Computed values

Crystal	Space group	System	Method	Remark	Result	experiment
Na2Cu2TeO6	C2/m, No. 12	neutral Na vacancy (V_Na), periodic cell with 33 atoms	GGA-PBE	-	theoretical energy gap between occupied and unoccupied states 0.000 eV	-
ScGaN2	C2/m	-	GGA-PBE	-	theoretical energy gap 1.2 eV	-
carbon	-	freestanding sheet	MS2	-	vacuum work function 4.0 eV	-
Hf2AlTiC4	Pmmm, No. 47	neutral Hf vacancy (V_Hf), periodic cell with 32 atoms	MS2	-	mean density of states in a window of roughly ±0.4 eV centred on EF 0.316 states/eV per atom	-
(100)-oriented BaNiS2 surface	P4/nmm, No. 129	slab thickness = 4.4 Å	GGA-PBEsol	-	vacuum work function 3.8 eV	-
KNaTaNbO6	Pmmm	-	GGA-PBEsol	-	Voigt–Reuss–Hill shear modulus 115.8 GPa; isotropic Young's modulus in the Voigt–Reuss–Hill (VRH) scheme 291.0 GPa; frequency of the highest optical mode at Γ in the computed cell 893.5 cm-1; νH 0.256; longitudinal acoustic velocity (polycrystalline average) 7.840 km s⁻¹; aggregate shear-wave velocity VS 4.491 km s⁻¹	-
MoReS2Te2	Imm2, No. 44	As substituting for S (As_S) (next to 2 Mo and 1 Re), site fraction 1/8	revTPSS	doubtful: it includes the strain energy of another functional's geometry	ΔE_sub 1.3 eV	-
BaCaW2O8	C2	-	HSE06@PBE	-	theoretical maximum gap around the Fermi energy 5.963 eV; theoretical energy gap between occupied and unoccupied states 5.963 eV	-
W2CSi	P-6m2, No. 187	-	PET-MAD-S 1.6 (machine-learned potential)	without LO-TO splitting	maximum zone-center phonon frequency (no LO-TO splitting) 620 cm-1	-
scandium aluminate	R3c, No. 161	-	r²SCAN	-	theoretical energy gap 5.3 eV	-
stannite-type CuZn2InSe4	-	neutral Zn vacancy (V_Zn), periodic cell with 32 atoms	GGA-PBE	-	theoretical maximum gap around the Fermi energy 0.718 eV; theoretical energy gap between occupied and unoccupied states 0.000 eV	-
(100)-oriented FeB-type titanium monosilicide surface	-	slab thickness = 12.9 Å	rVV10	-	mean density of states in a window of roughly ±0.2 eV centred on EF 0.555 states/eV per atom	-
(10-10)-oriented MnZnTe2 surface	P-3m1, No. 164	slab thickness = 14.2 Å	LDA	-	theoretical energy gap 0.0 eV	bulk MnZnTe2 (alloy, F-43m): optical gap 2.0 eV (UV-vis-NIR absorption edge)
Hf2PdAl3	R-3m, No. 166	Ag substituting for Pd (Ag_Pd), site fraction 1/4	GGA-PBE	-	mean density of states in a window of roughly ±0.4 eV centred on EF 0.773 states/eV per atom	-
GeSi2C2Sn	I-4m2	(100) surface, 5.2 Å film	WC	doubtful: it includes the strain energy of another functional's geometry	surface energy γ 1.5 J/m2	-
cubic double perovskite Ba2AgO6I	-	Cl substituting for I (Cl_I), site fraction 1/4	GGA-PBE	doubtful: it includes the strain energy of another functional's geometry	ΔE_sub 3.5 eV	-